{"compound": "cubic AlP", "system": "+1.6% (111) biaxial strain", "method": "MACE-MPA-0 (machine-learned potential)", "ΔE vs. the undeformed cell [meV/atom]": 6.521, "mean biaxial stress (tension positive) [GPa]": 3.096}
{"compound": "MgMn6Sn6", "space_group": "P6/mmm, No. 191", "system": "-1% (0001) biaxial strain", "method": "MACE-MPA-0 (machine-learned potential)", "average volume per atom [Å^3/atom]": 17.9}
{"compound": "14H-SiC", "system": "-0.75% (10-10) biaxial strain", "method": "EDIP (force field)", "ΔE vs. the undeformed cell [meV/atom]": 1.804, "mean biaxial stress (tension positive) [GPa]": -3.749}
{"compound": "CoFe", "space_group": "R-3m", "method": "GGA-PBEsol", "net magnetization [μB per atom]": 2.00, "measured": "CoFe (Pm-3m): net moment = 2.42 μB/atom (at room temperature, by vibrating sample magnetometry, on an annealed powder)"}
{"compound": "W2MoCrN4", "space_group": "Cm, No. 8", "system": "-1.5% (100) biaxial strain", "method": "GGA-PBE", "remark": "doubtful", "average volume per atom [Å^3/atom]": 9.5}
{"compound": "Zr2NbRu3Si3", "space_group": "Amm2, No. 38", "system": "-1% [010] uniaxial strain", "method": "GGA-PBEsol", "near-Fermi-level density of states (DOS, window half-width ≈ 0.2 eV) [states/eV per atom]": 0.596, "ΔE vs. the undeformed cell [meV/atom]": 1.150, "longitudinal stress in uniaxial tension (+) or compression (−) [GPa]": -2.536}
{"compound": "TiTaCN", "space_group": "R3m, No. 160", "method": "GGA-PBEsol", "near-Fermi-level density of states (DOS, window half-width ≈ 0.2 eV) [states/eV per atom]": 0.315, "average electron speed at the Fermi level [10⁵ m/s]": 7.088}
{"compound": "SrZn2", "space_group": "Fd-3m, No. 227", "method": "GGA-PBEsol", "remark": "without LO-TO splitting", "ω_max(Γ) [cm⁻¹]": 134}
{"compound": "GeSi5", "space_group": "P3m1", "system": "-2% biaxial strain in the (0001) plane", "method": "GGA-PBE", "unit cell dimension a [Å]": 3.809, "unit-cell parameter c [Å]": 19.40, "density ρ [g/cm3]": 2.903, "average nearest-neighbour interatomic distance [Å]": 2.353, "minimum first-shell coordination distance d_min of Ge [Å]": 2.367, "longest Ge–neighbour distance in the first coordination sphere [Å]": 2.433}
{"compound": "V3Sb7", "space_group": "Im-3m, No. 229", "method": "revTPSS", "computed band gap [eV]": 0.00}
{"compound": "KSn2Cl5", "space_group": "I4/mcm, No. 140", "system": "under 2 GPa pressure", "method": "r2SCAN meta-GGA", "average volume per atom [Å^3/atom]": 25.5}
{"compound": "Be2MgZn2O5", "space_group": "Cm, No. 8", "method": "HSE06@PBE", "computed band gap [eV]": 4.17}
{"compound": "Tl6AsSbO6", "space_group": "Cm, No. 8", "system": "under 1 GPa pressure", "method": "HSE06@PBE", "computed band gap [eV]": 1.99}
{"compound": "ordered InP0.5Sb0.5", "space_group": "P3m1, No. 156", "method": "PBE+D3(BJ)", "remark": "without LO-TO splitting", "ω_max(Γ) [cm⁻¹]": 295}
{"compound": "NbSiC2", "space_group": "P63mc", "system": "at 16 GPa", "method": "r2SCAN meta-GGA", "Fermi-level density of states [states/eV per atom]": 0.369}
{"compound": "GaAlNP", "space_group": "P3m1, No. 156", "method": "DFT-LDA", "K0 [GPa]": 112}
{"compound": "zinc-blende TcN", "method": "TPSS", "computed band gap [eV]": 0.00}
{"compound": "MoZrN2", "space_group": "P4/mmm, No. 123", "method": "GGA-PBEsol", "remark": "without LO-TO splitting", "ω_max(Γ) [cm⁻¹]": 515}
{"compound": "BaCuPbO4", "space_group": "I4mm, No. 107", "method": "GGA-PBEsol", "near-Fermi-level density of states (DOS, window half-width ≈ 0.2 eV) [states/eV per atom]": 0.382}
{"compound": "ordered LiCl0.75Br0.25", "space_group": "C2/m, No. 12", "system": "-2.4% (010) biaxial strain", "method": "GGA-PBE", "me* [m_e]": 0.40}
{"compound": "SrSnTi2O6", "space_group": "Amm2", "method": "r2SCAN meta-GGA", "E_f [eV atom⁻¹]": -2.94}
{"compound": "Co3NiCu3Zn", "space_group": "P-6m2, No. 187", "method": "LDA (VWN)", "near-Fermi-level density of states (DOS, window half-width ≈ 0.2 eV) [states/eV per atom]": 0.871, "spin polarisation of the electronic states near the Fermi level [%]": -54.07, "maximum local spin moment [μB]": 1.461}
{"compound": "LaYAl2O6", "space_group": "R32, No. 155", "system": "-2.4% (0001) biaxial strain", "method": "GGA-PBEsol", "remark": "doubtful", "hole eff. mass (directional harmonic avg.) [m_e]": 1.596}
{"compound": "HfPt2SeTe5", "space_group": "P3m1, No. 156", "method": "GGA-PBE", "near-Fermi-level density of states (DOS, window half-width ≈ 0.2 eV) [states/eV per atom]": 0.266}
{"compound": "Au3InSb", "space_group": "P2/m, No. 10", "method": "PBE+D3", "near-Fermi-level density of states (DOS, window half-width ≈ 0.2 eV) [states/eV per atom]": 0.351}
{"compound": "ideal β-cristobalite GeO2", "method": "revPBE", "computed band gap [eV]": 2.62, "measured": "GeO2 (rutile, P42/mnm): band gap = 4.68 eV"}
{"compound": "Bi2Mn2Ga2O9", "space_group": "Pbam, No. 55", "method": "PBE+U", "unit cell dimension a [Å]": 8.089, "lattice parameter b [Å]": 8.846, "unit-cell parameter c [Å]": 5.928}
{"compound": "Pb2FeBiO6", "space_group": "Fm-3m, No. 225", "system": "under 7.5 GPa pressure", "method": "LDA+U", "remark": "not the ground state", "near-Fermi-level density of states (DOS, window half-width ≈ 0.2 eV) [states/eV per atom]": 0.197, "spin polarisation of the electronic states near the Fermi level [%]": 19.56, "maximum local spin moment [μB]": 3.320}
{"compound": "SrBr2", "space_group": "P42/mnm, No. 136", "system": "at the lattice parameters of CaBr2", "method": "HSE06@PBE", "computed band gap [eV]": 5.98}
{"compound": "CaSi2", "space_group": "Fm-3m, No. 225", "method": "SevenNet-l3i5 (machine-learned potential)", "ΔE relative to R-3m [meV/atom]": 889.4}
{"compound": "RhCo4Ag", "space_group": "P-6, No. 174", "method": "MACE-MPA-0 (machine-learned potential)", "average volume per atom [Å^3/atom]": 12.9}
{"compound": "TiSn3Se8", "space_group": "Cmmm, No. 65", "system": "under 1 GPa pressure", "method": "GGA-PBEsol", "remark": "doubtful: the cells may differ in a second way, such as a distortion that only some of them made, so their differences needn't come from the stated change", "average volume per atom [Å^3/atom]": 24.3}